formula	symmetry	system	method	result	experiment
RhCoAl2	P4/mmm, no. 123	-	PBE	mean density of states in a window of roughly ±0.2 eV centred on EF 0.339 states/eV per atom; ⟨vF⟩ 3.714 10⁵ m/s; spin polarization P close to the Fermi level 30.92 %; GH 107.3 GPa; E_VRH 269.8 GPa; elastic stiffness c11 296.8 GPa	-
VCoSi	F-43m, no. 216	+1% uniaxial deformation along [001]	PET-OMat-S+D3(BJ) (machine-learned potential)	atomic volume 12.9 Å^3/atom	unstrained VCoSi (Pnma): volume = 12.23 Å³/atom (293 K, diffraction)